First-principles data

crystal  symmetry  system  experiment  theory  remark  average volume per atom [Å3/atom]
Gd1 P1 Rh1  I4_1md  -  -  r2SCAN meta-GGA  -  19
Cr1 F6 Ni1  R-3  -  -  r2SCAN meta-GGA  -  11
MnFeCo4Ga2  R3m  -  -  MACE-MPA-0 (machine-learned potential)  -  12
dicobalt carbide  Pbcn  -  Co2C (Pnnm): volume 9.38 Å³/atom (diffraction)  r2SCAN+rVV10  -  9
Ag1 Cr3 O8  C2/m  -  -  DFT (PBEsol)  -  13
VPt3  Pm-3m  at 3 GPa  VPt3 (Pm-3m) at ambient pressure: volume 14.59 Å³/atom (diffraction)  PET-OMat-S (machine-learned potential)  -  15
Cu1 Ge4 Se3 Te2  I4mm  at 4 GPa  -  DFT (PBEsol)  -  21
Ge3 Hf2 Ru2 Si1  Amm2  -  -  DFT (PBEsol)  -  16
Cd1 Fr4 P2  R-3m  -  -  r2SCAN+SOC  -  48
Ag2 Hf1 S2 Se1  C2/m  -2% uniaxial strain along [010]  -  r2SCAN meta-GGA  -  23
Br3 Cs1 Yb1  Pm-3m  -  -  DFT (PBEsol)  doubtful: two programs disagree under PBEsol  35
Fe1 O4 Rh1  Imm2  -  -  r2SCAN meta-GGA  doubtful  10
Ta2Si3  C2/m  -  -  MACE-MPA-0 (machine-learned potential)  -  15
Cd1 Mn2 S1 Se2  Imm2  -  -  DFT (PBEsol)  not the ground state  25
Cu1 F6 Rb1  R-3m  -  -  DFT (PBEsol)  -  15
Ba4 Co4 Ge3 Si1  I4mm  -0.5% biaxial strain in the (001) plane  -  N12  -  25